C13H16O3Si in No. 9 by HSE06 -> theoretical band gap 3.90 eV
C19H16FN3O in No. 2 by r2SCAN+rVV10 -> theoretical band gap 2.70 eV
K4CrBr6 in No. 15 by r2SCAN+U+rVV10 -> theoretical band gap 1.22 eV
Rb2TiTeO6 in No. 146 by HSE06 -> theoretical band gap 3.91 eV
Li2Sn(OH)6 in No. 14 by HSE06 -> theoretical band gap 5.92 eV
BaSrPdO3 in No. 12 by HSE06 -> theoretical band gap 2.00 eV
Mg4Au3 in R-3m by r2SCAN -> theoretical band gap 0.00 eV
Ba8Pd3Cu in No. 166 by r2SCAN+rVV10 -> theoretical band gap 0.00 eV
NbPd6Au5 in No. 65 by r2SCAN -> theoretical band gap 0.00 eV
SrRuVO6 in No. 143 by HSE06 -> theoretical band gap 2.59 eV
Rb4CaZn3F12 in No. 229 by HSE06 -> theoretical band gap 6.96 eV
TlCd2InF8 in No. 10 by HSE06 -> theoretical band gap 3.30 eV
C14H28CuN2O12S2 in No. 2 by r2SCAN+rVV10 -> theoretical band gap 1.82 eV
C14H14Cl2CuN2 in No. 2 by HSE06 -> theoretical band gap 2.41 eV
Rb3Ca2PaSe6 in No. 12 by HSE06 -> theoretical band gap 3.07 eV
YRh4In in No. 216 by HSE06 -> theoretical band gap 0.00 eV
alpha-Pb3V2O8 by GW (G0W0@r2SCAN) -> theoretical band gap 4.60 eV
C3H5NS2 in P-1 by r2SCAN+rVV10 -> theoretical band gap 3.04 eV
SrSnTe2 in No. 166 by r2SCAN+rVV10 -> theoretical band gap 1.44 eV
FeSi in No. 12 by r2SCAN -> theoretical band gap 0.00 eV [experiment: FeSi (phase not stated): band gap = 0.05 eV (100 to 170 K, transport gap from intrinsic conductivity, intrinsic conductivity Arrhenius fit)]
Rb2Bi2(SeO3)3F2 in No. 8 by HSE06 -> theoretical band gap 4.53 eV
Cs3YTa2O8 in No. 164 by HSE06 -> theoretical band gap 6.03 eV
Rb3TiSe3 in C2/m by HSE06 -> theoretical band gap 1.98 eV
GdYSe2F2 in P4mm by HSE06 -> theoretical band gap 1.83 eV
Sr4GaTaO8 in No. 65 by HSE06 -> theoretical band gap 5.17 eV
K2SnAs2S6 in P-3 by HSE06 -> theoretical band gap 1.93 eV [experiment: band gap = 1.89 eV (powder, diffuse reflectance)]
Cs2CdI3Br in No. 71 by HSE06 -> theoretical band gap 2.70 eV
ordered RbIn0.5Ga0.5F3 in No. 148 by HSE06 -> theoretical band gap 4.58 eV
Ba6Sr2Pd in Fm-3m by r2SCAN -> theoretical band gap 0.00 eV
Mn2FeN2 in No. 139 by r2SCAN -> theoretical band gap 0.00 eV
CaLa5 in No. 123 by r2SCAN -> theoretical band gap 0.00 eV
LaTi2O5 in No. 59 by HSE06 -> theoretical band gap 0.56 eV